DFT results

AgSb2Y (space group P4/nmm) was studied in anisotropic Eliashberg theory in PBEsol, where its anisotropic Eliashberg T_c equals 0.1 K. rock-salt ScSe (space group Fm-3m) was studied in anisotropic Eliashberg theory in PBEsol, where its anisotropic Eliashberg T_c equals 8.4 K. When AuLaSb2 (P4/nmm) is measured, the superconducting temperature is 0.64 K (in the charge-density-wave state, by resistivity, specific heat and susceptibility). Within anisotropic Eliashberg theory in PBEsol, AuLaSb2 (space group P4/nmm) is found to have an anisotropic Eliashberg T_c of 1.3 K. Within anisotropic Eliashberg theory in PBEsol, Ba2AgS2Br2 (space group I4/mmm) is found to have an anisotropic Eliashberg T_c of 0.0 K. Within anisotropic Eliashberg theory in PBEsol, Hg2LiLu (space group Fm-3m) is found to have an anisotropic Eliashberg T_c of 1.9 K. AcHSi (space group Cmcm) was studied in anisotropic Eliashberg theory in PBEsol, where its anisotropic Eliashberg T_c equals 0.0 K. Within anisotropic Eliashberg theory in PBEsol, ReOs3 (space group P63/mmc) is found to have an anisotropic Eliashberg T_c of 0.1 K. In the lab, CuSe2 (Pa-3) shows a superconducting temperature of 2.4 K (by resistivity and specific heat, on a single crystal). Within anisotropic Eliashberg theory in PBEsol, CuSe2 (space group Pa-3) is found to have an anisotropic Eliashberg T_c of 3.2 K.